Calculated properties

With HSE, we obtain for NaRa2O6Br [Fm-3m] (-1.5% biaxial strain in the (001) plane) a volumetric mass density of 7.569 g/cm3, a mean nearest-neighbor separation of 2.063 Å, a shortest O–neighbor distance in the first coordination shell of 1.776 Å and a distance from O to its farthest first-shell neighbor of 1.786 Å.
With vdW-DF-cx, we obtain for monoclinic Ag$_2$Pd$_4$SrBa$_3$ [C2] a theoretical bandgap energy of 0.0 eV.
Calculations on rhombohedral Sn$_2$CdPb$_2$S$_5$ [R$\bar{3}$m] with r²SCAN yield a lowest zone-center optical phonon frequency (negative if imaginary) of 22.08 cm⁻¹.
Calculations on orthorhombic SiO$_2$ [C222$_1$] (strained +2.4% in shear between [100] and [010]) with non-SCC DFTB (tight binding) yield a ΔE vs. the undeformed cell of 0.577 meV/atom and a shear stress of 0.556 GPa.
With rev-vdW-DF2, we obtain for orthorhombic SnFeAg$_2$S$_4$ [Fmm2] a largest local spin magnetic moment μ$_{spin}$ of 3.014 μB.
With PET-OMat-S (machine-learned potential), we obtain for cubic Cu$_4$RhTa [F$\bar{4}$3m] (remark: without LO-TO splitting) a highest optical phonon frequency at Γ of 383 cm⁻¹.
Calculations on rhombohedral MgTe [R3m] with r2SCAN+D4 (remark: without LO-TO splitting) yield a highest optical phonon frequency at Γ of 282 cm⁻¹.
As measured, SnSb (phase not stated) has a band gap of 0 eV (a metal, no gap). Calculations on NaCl-type SnSb with optB86b-vdW yield a theoretical bandgap energy of 0.0 eV.
With GGA-PBEsol, we obtain for tetragonal YInSc$_2$N$_4$ [P4mm] a m$_h$* (harmonic average over directions) of 0.380 m_0.
With GAM, we obtain for hexagonal BaRbP [P6$_3$/mmc] (remark: without LO-TO splitting) a highest optical phonon frequency at Γ of 158 cm⁻¹.
Calculations on rhombohedral SnGe$_8$C [R3m] with PET-OMAD-S (machine-learned potential) yield a B$_0$ of 67 GPa.
In experiments on InNb3 (Pm-3n), the volume is 18.64 Å³/atom (diffraction). With r²SCAN, we obtain for orthorhombic InNb$_3$ [Cmcm] a volume of 19 A^3/atom.